First-principles data

formula, symmetry, case, theory, remark, result, experiment
monoclinic Ta2W2GeSi7, #8, -, DFT (PBE), -, density of states within about 0.4 eV of the Fermi level 0.233 states/eV per atom, -
rhombohedral Zn3InAlO6, #160, "Tl_{Zn} defect (site 1 of 3), 1-in-12 replacement", r2SCAN meta-GGA, -, lattice constant a 3.273 Å; lattice constant c 41.70 Å; mean distance from the doped site to its 4 nearest neighbours 2.208 Å; change in volume per atom 2.517 %, -
orthorhombic Si3GeO8, #71, -, PBE+D3, doubtful: it includes the strain energy of another functional's geometry, energy of mixing from SiO2 and GeO2 in the P42/mnm structure 18.71 meV/atom, -
rhombohedral AgP2BiSe6, #148, "two-dimensional structure, layer count 4", PBE+D3(BJ), -, computed smallest direct gap 1.389 eV, "AgP2BiSe6 (R-3): smallest direct gap 1.67 eV (at 20 K, by thermoreflectance, on a thin flake)"
(10-10)-oriented hexagonal AlVC2 surface, #186, slab thickness = 8.6 Å, DFT (PBEsol), -, surface energy 1.84 J/m2, -
monoclinic Bi2InSbTe6, #8, -, PBE+D3(BJ), -, mean spacing of the layers 9.990 Å, -
diamond-cubic Ge, Fd-3m, "(001) surface, 13.0 Å film, hydrogen-capped", DFT (PBE), -, ionization energy 4.64 eV, -
(100)-oriented orthorhombic Na2Au3 surface, #71, slab thickness = 9.5 Å, DFT (PBE), -, work function 3.86 eV, -
Heusler LiPd2Ge, Fm-3m, "Al substituting for Ge, 12.5% Al", r2SCAN meta-GGA, -, lattice constant a 6.022 Å; mean distance from the doped site to its 8 nearest neighbours 2.601 Å; change in volume per atom -0.266 %, -
rhombohedral Li2TaNbO6, #146, "neutral Li_{Ta} defect, 40-atom cell, μi = μi(pure element)", SevenNet-l3i5 (machine-learned potential), -, defect formation energy 12.09 eV, -
rhombohedral Au3NbSeS3, #160, -, PET-OMAD-S (machine-learned potential), -, bulk modulus 40 GPa, -
hexagonal TiMoN2, #194, "neutral V_{Ti} defect, 32-atom cell, μi = μi(pure element)", MACE-MPA-0 (machine-learned potential), -, defect formation energy 2.75 eV, -
Ti3Te4, C2/m, "(001) surface, 6.2 Å film", DFT (PBE), -, mean distance to the nearest neighbour 2.643 Å; distance between the film's outermost nuclei 5.278 Å; shortest distance between two atoms 2.573 Å, -
(001)-oriented monoclinic Ga2PAs surface, #12, slab thickness = 6.7 Å, DFT-LDA, doubtful: it includes the strain energy of another functional's geometry, surface energy 0.81 J/m2, -
SnGeSi2O8, P1, -, DFT (PBEsol), -, mean electron mass 0.59 m_e, -
Na2Au2PbGe, Cm, "(010) surface, 9.3 Å film", DFT-LDA, -, computed band gap 0.00 eV, -